quartz (silica) in P3_121 by r2SCAN (remark: doubtful) → cell volume per atom 12.7 Å³/atom; vs experiment: volume = 12.55 Å³/atom (diffraction)